First-principles data

Within r2SCAN+rVV10, Ba₄AsBr₅ [Immm, no. 71] is found to have a volume per atom of 39.6 Å³/atom.

As measured, SrPdSn3 (I4mm) has a volume of 25.77 Å³/atom (diffraction). SrPdSn₃ [I4mm, no. 107] was studied in r2SCAN+rVV10, where its volume per atom equals 25.9 Å³/atom.

Within r2SCAN+rVV10, LaAg₂Bi₂ [Cmcm, no. 63] is found to have a volume per atom of 25.8 Å³/atom.

When Ca2Sb (I4mm) is measured, the volume is 30.04 Å³/atom (diffraction). Ca2Sb [I4/mmm] was studied in r²SCAN, where its volume per atom equals 31.6 Å³/atom.

Within r²SCAN, Ra₃Si₄P₆ [P2₁/m, no. 11] is found to have a volume per atom of 25.5 Å³/atom.

Within r²SCAN, VNiGe [Pnma, no. 62] is found to have a volume per atom of 13.2 Å³/atom.

In experiments on Mn2VGa (Fm-3m), the volume is 14.15 Å³/atom (diffraction). Mn₂VGa [Fm3̄m, no. 225] was studied in r²SCAN, where its volume per atom equals 13.8 Å³/atom.

In experiments on TaO(PO4) (P21/c), the volume is 14.08 Å³/atom (diffraction). Within r2SCAN+U+rVV10, TaO(PO₄) [Pnma, no. 62] (non-spin-polarized) is found to have a volume per atom of 14.5 Å³/atom.